Computed values

Within PET-OMAD-S (machine-learned potential), zincblende tin antimonide is found to have an atomic volume of 38.7 A^3/atom. As measured, SnSb (Fm-3m) has a volume of 28.79 Å³/atom (diffraction).
CuPt-ordered AlGaAs2 was studied in PET-OMat-S (machine-learned potential), where its atomic volume equals 23.7 A^3/atom.
cubic SbRb3 was studied in SCAN, where its atomic volume equals 42.7 A^3/atom.
Within PBE, SnGe2Se3 (C2/m) (+0.75% biaxial strain in the (010) plane) is found to have an atomic volume of 24.7 A^3/atom.